crystal; space group; method; result; measured
RbGeVCl6; P312; MACE-MPA-0+D3(BJ) (machine-learned potential); "polycrystalline shear modulus in the Voigt-Reuss-Hill approximation 6.12 GPa; isotropic Young's modulus in the Voigt–Reuss–Hill (VRH) scheme 16.19 GPa; elastic stiffness c11 32.75 GPa; elastic stiffness c12 18.53 GPa; elastic stiffness c13 10.88 GPa; elastic stiffness c33 12.92 GPa"; -
K2GeF6; P-3m1; r²SCAN+D3(BJ); "polycrystalline shear modulus in the Voigt-Reuss-Hill approximation 20.22 GPa; isotropic Young's modulus in the Voigt–Reuss–Hill (VRH) scheme 51.77 GPa; elastic stiffness c11 76.92 GPa; elastic stiffness c12 27.68 GPa; elastic stiffness c13 21.10 GPa; elastic stiffness c33 62.82 GPa"; -
TiNiGe2; P4/nmm; MACE-MPA-0 (machine-learned potential); "polycrystalline shear modulus in the Voigt-Reuss-Hill approximation 64.19 GPa; isotropic Young's modulus in the Voigt–Reuss–Hill (VRH) scheme 163.7 GPa; elastic stiffness c11 190.4 GPa; elastic stiffness c12 95.83 GPa; elastic stiffness c13 95.73 GPa; elastic stiffness c33 146.6 GPa"; -
V5Cu; Cmmm; MACE-MPA-0 (machine-learned potential); "polycrystalline shear modulus in the Voigt-Reuss-Hill approximation 53.83 GPa; isotropic Young's modulus in the Voigt–Reuss–Hill (VRH) scheme 144.9 GPa; ν_H 0.346; longitudinal sound speed in the polycrystalline material 5.812 km s⁻¹; polycrystalline shear wave velocity 2.821 km s⁻¹; θ_D from the mean sound velocity 401.1 K"; -
Nb2Ru; Fmmm; MACE-MPA-0 (machine-learned potential); "polycrystalline shear modulus in the Voigt-Reuss-Hill approximation 54.04 GPa; isotropic Young's modulus in the Voigt–Reuss–Hill (VRH) scheme 150.2 GPa; elastic stiffness c11 287.5 GPa; elastic stiffness c12 195.9 GPa; elastic stiffness c13 175.3 GPa; elastic stiffness c33 385.2 GPa"; -
SrTiSn3; P63/mmc; SevenNet-l3i5 (machine-learned potential); "polycrystalline shear modulus in the Voigt-Reuss-Hill approximation 15.08 GPa; isotropic Young's modulus in the Voigt–Reuss–Hill (VRH) scheme 40.93 GPa; elastic stiffness c11 74.10 GPa; elastic stiffness c12 43.36 GPa; elastic stiffness c13 33.35 GPa; elastic stiffness c33 64.62 GPa"; -
Zr2Nb3Fe; R-3m; PET-OMat-S (machine-learned potential); "polycrystalline shear modulus in the Voigt-Reuss-Hill approximation 51.78 GPa; isotropic Young's modulus in the Voigt–Reuss–Hill (VRH) scheme 138.9 GPa; elastic stiffness c11 215.7 GPa; elastic stiffness c12 112.7 GPa; elastic stiffness c13 110.6 GPa; elastic stiffness c33 213.5 GPa"; -
RhNi4; I4/mmm; MACE-MPA-0 (machine-learned potential); "polycrystalline shear modulus in the Voigt-Reuss-Hill approximation 100.0 GPa; isotropic Young's modulus in the Voigt–Reuss–Hill (VRH) scheme 260.7 GPa; elastic stiffness c11 360.2 GPa; elastic stiffness c12 124.0 GPa; elastic stiffness c13 179.4 GPa; elastic stiffness c33 298.8 GPa"; -
Mg2Rh; P-62m; PET-OMat-S (machine-learned potential); "polycrystalline shear modulus in the Voigt-Reuss-Hill approximation 31.31 GPa; isotropic Young's modulus in the Voigt–Reuss–Hill (VRH) scheme 82.95 GPa; elastic stiffness c11 135.9 GPa; elastic stiffness c12 63.10 GPa; elastic stiffness c13 56.11 GPa; elastic stiffness c33 98.79 GPa"; -
normal spinel magnesium aluminium oxide; -; r2SCAN; "polycrystalline shear modulus in the Voigt-Reuss-Hill approximation 108.8 GPa; isotropic Young's modulus in the Voigt–Reuss–Hill (VRH) scheme 277.2 GPa; elastic stiffness c11 289.2 GPa; elastic stiffness c12 161.7 GPa; elastic stiffness c44 155.7 GPa; ν_H 0.274"; shear modulus = 109 GPa (spinel), Young's modulus = 238 GPa (spinel, ceramic, 5% porosity), C11 = 282.9 GPa (spinel, single crystal, 298 K, adiabatic, synthetic crystal, ultrasonic pulse-echo-overlap), C12 = 154 GPa (spinel, 298 K), C44 = 154.8 GPa (spinel, single crystal, MHz ultrasonics), Poisson's ratio = 0.26 (spinel, polycrystal, 293 K)
Zr2Sn3S7Se3; Cm; MACE-MPA-0+D3(BJ) (machine-learned potential); "polycrystalline shear modulus in the Voigt-Reuss-Hill approximation 22.80 GPa; isotropic Young's modulus in the Voigt–Reuss–Hill (VRH) scheme 56.96 GPa; ν_H 0.249"; -
Pt2Pd10AsP; I4/mmm; PET-MAD-S 1.6 (machine-learned potential); "polycrystalline shear modulus in the Voigt-Reuss-Hill approximation 51.98 GPa; isotropic Young's modulus in the Voigt–Reuss–Hill (VRH) scheme 141.7 GPa; highest Γ-point phonon frequency of the simulation cell 295.6 cm-1; enthalpy of mixing ΔH_mix from the P4/mmm end members PtPd5As and PtPd5P 2.413 meV/atom; ν_H 0.363; longitudinal sound speed in the polycrystalline material 4.475 km s⁻¹"; -
MnCu3Fe2Ge6; C2/m; PET-OMat-S (machine-learned potential); "polycrystalline shear modulus in the Voigt-Reuss-Hill approximation 49.93 GPa; isotropic Young's modulus in the Voigt–Reuss–Hill (VRH) scheme 129.0 GPa; highest Γ-point phonon frequency of the simulation cell 334.2 cm-1; enthalpy of mixing ΔH_mix from the Cmmm end members Mn2FeGe3 and Cu2FeGe3 5.825 meV/atom; ν_H 0.292; longitudinal sound speed in the polycrystalline material 4.830 km s⁻¹"; -
Nb8Al; Fmmm; PET-MAD-S 1.6 (machine-learned potential); "polycrystalline shear modulus in the Voigt-Reuss-Hill approximation 32.73 GPa; isotropic Young's modulus in the Voigt–Reuss–Hill (VRH) scheme 90.63 GPa; ν_H 0.384"; -
Ca4Pd2CuAgP4; Imm2; PET-OMat-S (machine-learned potential); "polycrystalline shear modulus in the Voigt-Reuss-Hill approximation 33.12 GPa; isotropic Young's modulus in the Voigt–Reuss–Hill (VRH) scheme 86.09 GPa; highest Γ-point phonon frequency of the simulation cell 332.8 cm-1; enthalpy of mixing ΔH_mix from the P-6m2 end members Ca2PdCuP2 and Ca2PdAgP2 -5.285 meV/atom; ν_H 0.300; longitudinal sound speed in the polycrystalline material 5.021 km s⁻¹"; -
Co2Pd3Ni4; C2/m; EAM (force field); "polycrystalline shear modulus in the Voigt-Reuss-Hill approximation 51.04 GPa; isotropic Young's modulus in the Voigt–Reuss–Hill (VRH) scheme 138.2 GPa; ν_H 0.354; longitudinal sound speed in the polycrystalline material 4.770 km s⁻¹; polycrystalline shear wave velocity 2.267 km s⁻¹; θ_D from the mean sound velocity 327.3 K"; -